According to PBEsol, ZrSiC2 in P3m1 (+2.4% uniaxial strain along [11-20]) (remark: doubtful) has an electron effective mass of 0.21 electron masses.
At the r2SCAN+rVV10 level, BaAg2S2 in I4/mmm shows a theoretical smallest direct gap of 1.449 eV.
At the r²SCAN level, SnTi₂C MAX phase shows a resistivity from phonons at 300 K (in the basal plane) of 11.29 μΩ cm, a resistivity from phonons at 300 K (along c) of 28.00 μΩ cm, an electron-phonon coupling constant λ of 0.270 and an electrons' mean free path at 300 K of 9.909 nm.
In the lab, LaS (Fm-3m) at ambient pressure shows a band gap of 0 eV (a metal, no gap). At the PBE+D3 level, B1 LaS (pressurized to 0.5 GPa) shows a theoretical band gap of 0.00 eV.
According to PBEsol, TiMo2 in P-3m1 has an elastic Debye temperature of 389.9 K.
According to CHGNet 0.3.0 (machine-learned potential), AlB2-type ScB₂ (-1.6% (10-10) biaxial strain) has an energy relative to the unstrained cell of 3.906 meV/atom and a mean in-plane stress, positive in tension of -4.072 GPa.
When CsI (Pm-3m) is measured, the volume is 47.62 Å³/atom (diffraction). According to LDA, CsCl-type CsI in Pm-3m has a volume of 42.6 Å³ per atom.
According to r²SCAN, NiAs-type SnIr in P6₃/mmc (-1.6% (0001) biaxial strain) has a theoretical band gap of 0.00 eV.
According to r²SCAN, Al₃NiAg in P3m1 has a formation energy of -0.31 eV per atom.
Measurements on unstrained ZrZn2 (cubic Laves, MgCu2 type, Fd-3m) find a band gap of 0 eV (a metal, no gap). According to PBEsol, C15 ZrZn2 in Fd-3m (-3% uniaxial strain along [001], other dimensions held) has a theoretical band gap of 0.00 eV.
Experiment gives unstrained Pt2Si (I4/mmm) a volume of 15.49 Å³/atom (diffraction). According to revPBE, alpha-Pt₂Si (+1.5% (001) biaxial strain) has a volume of 16.2 Å³ per atom.
According to r²SCAN, SrSi₂ in P-3m1 (remark: without LO-TO splitting) has a highest zone-center phonon of 416 cm⁻¹.
According to HSEsol, Pb₂MgS₂Se in I4/mmm has a theoretical smallest direct gap of 1.780 eV.
In the lab, MoP (P-6m2) shows a highest zone-centre phonon of 409 cm⁻¹ (single crystal, Raman at room temperature). According to PET-OMAD-S (machine-learned potential), MoP in P-6m2 (remark: without LO-TO splitting) has a highest zone-center phonon of 401 cm⁻¹.
At the r²SCAN level, WTa in P4/mmm ((3+3) SL) shows a volume of 16.8 Å³ per atom.
According to EAM (force field), hcp Ru in P63/mmc has a lowest optical phonon at the zone centre (negative if imaginary) of 159.5 cm⁻¹.